First-principles data

AgGaSe2O8 (C2/m), -3% biaxial strain in the (001) plane, other dimensions held
functional: DFT (PBEsol)
remark: without LO-TO splitting
highest phonon wavenumber at q = 0 (without LO–TO splitting): 931 cm-1

Sr2HfS4 (Pbam), -0.5% uniaxial strain along [010]
functional: DFT (PBEsol)
calculated band gap E_g: 1.3 eV

moganite (SiO2), +1% biaxial strain in the (010) plane
functional: DFT (PBEsol)
E_strain: 0.590 meV/atom
direction-averaged in-plane stress σ_ip (positive for tension): 0.710 GPa

NiAl (P3m1)
functional: OFR2
cell volume per atom: 12 A^3/atom
measured: NiAl (Pm-3m): volume = 11.96 Å³/atom (diffraction)